First-principles data

- O₇Si₂Y₂ (space group Fd3̄m), at a pressure of 6 GPa: DFT (PBEsol) lattice parameter along the a axis 9.525 Å, ρ 5.318 g cm⁻³, mean nearest-neighbour distance 1.881 Å, ⟨d⟩ from the Y site to its 2 NNs 2.062 Å; vs experimental value: O7Si2Y2 (phase not stated) at ambient pressure: density 4.06 g/cm³
- AlAuB₇Ru₃ (space group Pm), (001)-plane biaxial strain: -1%: DFT (PBEsol) lattice parameter along the a axis 3.988 Å, cell length b 2.885 Å, cell length c 10.54 Å, ρ 8.268 g cm⁻³, mean nearest-neighbour distance 1.979 Å, distance from boron to the closest atom in its first coordination shell 1.785 Å
- α-CsPbI3 (space group Pm-3m): DFT (r2SCAN) lattice parameter along the a axis 6.348 Å, ρ 4.679 g cm⁻³, mean nearest-neighbour distance 3.437 Å; vs experimental value: a = 6.289 Å (cubic perovskite)
- AgLa₃S₇Si (space group P6₃), uniaxially strained by -0.75% along [0001]: DFT (r2SCAN) lattice parameter along the a axis 10.51 Å, cell length c 5.776 Å, ρ 4.672 g cm⁻³, mean nearest-neighbour distance 2.429 Å, distance from sulfur to the closest atom in its first coordination shell 2.097 Å, d_max from S to its first coordination shell 2.446 Å; vs experimental value: unstrained AgLa3S7Si (hexagonal, P63): a = 10.39 Å
- AgAuF₅Li₃ (space group Imm2): PBE+D3(BJ) lattice parameter along the a axis 2.877 Å, cell length b 4.105 Å, cell length c 17.95 Å, ρ 6.590 g cm⁻³, mean nearest-neighbour distance 2.032 Å
- ZrSiC2 (space group P3m1): DFT (PBE) lattice parameter along the a axis 3.342 Å, cell length c 11.13 Å, ρ 4.420 g cm⁻³, mean nearest-neighbour distance 1.991 Å, distance from silicon to the closest atom in its first coordination shell 1.859 Å, d_max from Si to its first coordination shell 2.013 Å
- B6O (space group R-3m): DFT (PBEsol) lattice parameter along the a axis 5.370 Å, cell length c 12.26 Å, ρ 2.631 g cm⁻³, mean nearest-neighbour distance 1.575 Å, distance from oxygen to the closest atom in its first coordination shell 1.487 Å, d_max from O to its first coordination shell 1.487 Å; vs experimental value: a = 5.374, c = 12.331 Å (diffraction), density 2.601 g/cm³
- CNNbTa (space group P3m1), uniaxially strained by +2.4% along [0001]: DFT (r2SCAN) lattice parameter along the a axis 2.989 Å, cell length c 5.869 Å, ρ 10.97 g cm⁻³, mean nearest-neighbour distance 2.255 Å, distance from nitrogen to the closest atom in its first coordination shell 2.268 Å, d_max from N to its first coordination shell 2.287 Å